Calculations on MgNbOsGa [F-43m] with HISS+SOC yield a theoretical direct band gap of 1.433 eV.

With GGA-PBEsol, we obtain for GaAl2P2Sb(010) [Cm, #8] (d_slab = 10.0 Å) a theoretical direct band gap of 0.940 eV.

With DFT-LDA, we obtain for a (110) film of SrTcO3 (slab thickness of about 10 Å, indexed in the ordered cell, O atoms nearest the surface replaced with Se) (remark: doubtful: the gap is so narrow that the bands may be crossed or inverted) a theoretical direct band gap of 0.463 eV.

With HSE12s, we obtain for BeHgS2(100) [Pna2_1, #33] (d_slab = 16.0 Å) a theoretical direct band gap of 2.763 eV.

With HSE, we obtain for Ba2Y2O5(010) [C2/m, #12] (d_slab = 6.4 Å) a theoretical direct band gap of 3.223 eV.

Calculations on the (010) surface of Cs2Cd2SPo2 [C2/m] (7.1 Å film) with r2SCAN+rVV10 yield a theoretical direct band gap of 1.741 eV.

Calculations on TiGeO4(100) [I-4m2, #119] (d_slab = 7.4 Å) with HSE yield a theoretical direct band gap of 4.786 eV.

Calculations on Mg2HgZnSe4 [I-42m, #121] with HSE yield a theoretical direct band gap of 2.159 eV.

With HSE, we obtain for B4PAsSb2 [R3m] a theoretical direct band gap of 2.007 eV and an orientationally averaged effective hole mass (harmonic average) of 0.232 m_e.

Calculations on alpha-sodium monouranate with HISS+SOC yield a theoretical direct band gap of 4.648 eV.

With HSE, we obtain for the (10-11) surface of WN2 [P6422] (15.8 Å film) a theoretical direct band gap of 0.949 eV.

Calculations on CuTeSeCl [P21/c] with HSE06+D3 yield a theoretical direct band gap of 2.118 eV.

Calculations on Al2GaB3N6 [P31m, #157] with HSE06@PBE yield a theoretical direct band gap of 5.527 eV.

Calculations on the (11-20) surface of CuPt-ordered In2PAs [R3m] (4.2 Å film) with GGA-PBEsol yield a theoretical direct band gap of 1.712 eV.

With HSE12s, we obtain for a sheet of CdSn2O2Br2 [C2/m, #12] (3-layer-thick film) a theoretical direct band gap of 2.897 eV.

Calculations on InSnBr3(0001) [R-3, #148] (d_slab = 14.2 Å) with HSE yield a theoretical direct band gap of 2.997 eV.

Calculations on Ga4NPAs2(100) [I-42m, #121] (d_slab = 5.3 Å) with HISS yield a theoretical direct band gap of 1.058 eV.

Calculations on Cs2CaSe2 [Ibam, #72] with HISS+SOC yield a theoretical direct band gap of 3.717 eV and an orientationally averaged effective hole mass (harmonic average) of 1.176 m_e.

With r²SCAN, we obtain for CsKNa2Te2(10-10) [P-3m1, #164] (d_slab = 13.9 Å) a theoretical direct band gap of 1.673 eV.

Calculations on the (010) surface of CdZn3Se2Te2 [Cm] (10.5 Å film) with r²SCAN yield a theoretical direct band gap of 2.014 eV.

With optPBE-vdW, we obtain for Ba2MgF6(100) [I4/mmm, #139] (d_slab = 6.0 Å) a theoretical direct band gap of 5.738 eV.

With mTASK, we obtain for the (100) surface of In2BP3 [I-4m2] (7.5 Å film) a theoretical direct band gap of 1.053 eV.

Calculations on α-lead dioxide(010) [Pbcn, #60] (d_slab = 14.8 Å) with HSE yield a theoretical direct band gap of 1.122 eV.

In experiments on bulk PbSnO3 (Fd-3m), the band gap is 2.8 eV (powder, UV-vis diffuse reflectance). With HSE12s+SOC, we obtain for a (11-20) slab of lead metastannate (PbSnO3) [R-3, #148] (d_slab = 10.9 Å) a theoretical direct band gap of 4.023 eV.